Computed values

1. lithium niobite (R3m), Mo$_{\mathrm{Nb}}$ defect, sublattice concentration 1/13: r²SCAN substitution energy 3.2 eV
2. Fe5Co4Pd (P4/m): EAM (force field) wavenumber of the lowest-lying optical phonon at the Brillouin zone centre (negative if imaginary) 102.1 cm^-1
3. Ba$_2$CaAl$_2$As$_4$ (P$\bar{1}$), Sn$_{\mathrm{Al}}$ defect, sublattice concentration 1/8: HSE06 calculated maximum gap around the Fermi energy 0.376 eV, calculated E$_{gap}$ (HOMO-LUMO) 0.000 eV
4. cubic aluminum antimonide: HSE06 calculated maximum gap around the Fermi energy 1.847 eV, calculated E$_{gap}$ (HOMO-LUMO) 1.847 eV [measured: band gap = 1.58 eV (indirect)]
5. YScN$_2$ (I4$_1$/amd): PBEsol Voigt–Reuss–Hill shear modulus 137.0 GPa, VRH Young's modulus 330.6 GPa, c$_{11}$ 368.2 GPa, c$_{12}$ 90.05 GPa, c$_{13}$ 95.65 GPa, c$_{33}$ 389.5 GPa
6. MnRu$_2$As (P4/mmm), As$_{\mathrm{Mn}}^{0}$ defect, 32-atom supercell: PBEsol+DMFT maximum dynamically screened moment of a d shell in the paramagnetic state 3.637 μB, highest instantaneous on-site magnetic moment of the d electrons 3.790 μB
7. PbClBr (Pnma): PBEsol calculated maximum gap around the Fermi energy 3.318 eV, calculated E$_{gap}$ (HOMO-LUMO) 3.318 eV
8. Hf$_3$NiGe$_2$ (Pnma): r²SCAN heat of formation -0.7 eV atom⁻¹
9. Sc$_2$IrAg (P4/mmm): SOGGA N(E) within ~0.4 eV of E$_F$ 0.632 states/eV per atom
10. Tl$_2$CSe$_3$ (C2/c): mBEEF (remark: doubtful) electron band mass 1.52 mₑ
11. SnWMoS$_6$ (Cm), free-standing 2D crystal, 1 layer thick: rVV10 cleaving energy 0.4 J/m²
12. Sc$_6$FeSe$_2$ (P$\bar{6}$2m), (10$\bar{1}$0) surface plane, 6.3 Å thick layer: r²SCAN mean distance to the closest neighbouring atom 2.656 Å, slab thickness between the outermost nuclei 4.673 Å, minimum nearest-neighbour distance 2.553 Å
13. L12 TaCo3 (Pm-3m), (311) surface, 5.4 Å film: HSE06 (remark: doubtful) work function φ 4.3 eV
14. PtPdCu$_2$ (Fm$\bar{3}$m), (110) surface plane, 10.5 Å thick layer: r²SCAN calculated band gap 0.0 eV
15. silicon phosphide (R3m), free-standing 2D crystal, 1 layer thick: r²SCAN+D3(BJ) cleaving energy 0.3 J/m²
16. Ni$_4$ZnO$_5$, film, in (001) orientation,, approximately 7 Å thick, {110} in cubic notation: PBEsol+SOC (remark: not the ground state) magnetic moment 0.5 μB per atom
17. Zr$_6$CO$_2$, film, in (10$\bar{1}$0) orientation,, thickness ≈ 15 Å, indices referred to the ordered cell: LDA N(E) within ~0.2 eV of E$_F$ 0.836 states/eV per atom
18. hafnium silicate (I4$_1$/amd), substitutional vanadium impurity at the Si site, sublattice concentration 1/8: r²SCAN+rVV10 net spin magnetic moment per cell 1 μB, largest on-site spin moment 0.766 μB
19. Ti2Sn3Se10 (C2/m), sheet, 1 layer: HSE06+D3(BJ) (remark: doubtful) N(E) within ~0.2 eV of E$_F$ 0.163 states/eV per atom
20. TaMoS$_2$Se$_2$ (P2/m), free-standing 2D crystal, N = 3 layers: LDA (remark: doubtful) work function φ 6.1 eV
21. SrInAlGe2 (P3m1): PBEsol N(E) within ~0.2 eV of E$_F$ 0.129 states/eV per atom, Voigt–Reuss–Hill shear modulus 29.81 GPa, VRH Young's modulus 75.16 GPa, c$_{11}$ 104.9 GPa, c$_{12}$ 35.99 GPa, c$_{13}$ 27.81 GPa
22. Ga4N3P (Pm), As substituting for N (site 3 of 3), 1 in 12: LDA (remark: doubtful: it includes the strain energy of another functional's geometry) substitution energy 1.9 eV
23. zircon-type ZrSiO$_4$: MACE-MPA-0+D3(BJ) (machine-learned potential) Voigt–Reuss–Hill shear modulus 94.02 GPa, VRH Young's modulus 245.3 GPa, c$_{11}$ 378.2 GPa, c$_{12}$ 68.78 GPa, c$_{13}$ 144.4 GPa, c$_{33}$ 436.5 GPa [measured: shear modulus = 98.5 GPa (zircon, 293 K, resonant ultrasound spectroscopy), Young's modulus = 165 GPa (zircon, ceramic, 298 K), C11 = 423 GPa (zircon), C12 = 69.7 GPa (zircon, single crystal, 298 K, nonmetamict), C13 = 154.2 GPa (zircon, single crystal, set ii of three), C33 = 489.3 GPa (zircon, single crystal, 298 K, nonmetamict)]
24. BaPtTe (P6$_3$/mmc), (11$\bar{2}$0) surface plane, 6.9 Å thick layer: r²SCAN surface energy per unit area 0.6 J/m²
25. Sr2AgCu3P4 (P-4m2), neutral Ag-on-P antisite (site 1 of 3), 30-atom cell: TASK N(E) within ~0.4 eV of E$_F$ 0.291 states/eV per atom
26. Hf$_2$TaSe$_3$Te$_3$ (P3m1), Te$_{\mathrm{i}}^{0}$ defect, 36-atom supercell: r²SCAN+D3(BJ) maximum host-atom displacement 1.288 Å
27. Fe$_3$Ir, film, in (100) orientation,, ~8 Å thick ({0001} of the parent hexagonal lattice), outermost Fe replaced by Mn: PBEsol (remark: doubtful) magnetic moment 0.1 μB per atom
28. Ta$_8$W (I4/mmm), V$_{\mathrm{Ta}}^{0}$ defect (8-fold site), W-rich case, periodic cell with 27 atoms: optPBE-vdW (remark: doubtful: it includes the strain energy of another functional's geometry) ΔE$_f$ 2.8 eV
29. KNaPH (P3m1): PBEsol calculated band gap 1.1 eV
30. LiMoS$_2$ (P$\bar{1}$), Se$_{\mathrm{S}}$ defect (site 3 of 4), sublattice concentration 1/24: LDA (remark: doubtful: it includes the strain energy of another functional's geometry) substitution energy 0.7 eV
31. SnGe$_3$SeTe$_3$ (Cm), Bi$_{\mathrm{Ge}}$ defect (site 3 of 3), sublattice concentration 1/18: HSE06 calculated maximum gap around the Fermi energy 0.381 eV, calculated E$_{gap}$ (HOMO-LUMO) 0.000 eV
32. PtIn2 (Fm-3m), (311) surface, 7.7 Å film: r²SCAN mean distance to the closest neighbouring atom 2.686 Å, slab thickness between the outermost nuclei 6.687 Å, minimum nearest-neighbour distance 2.648 Å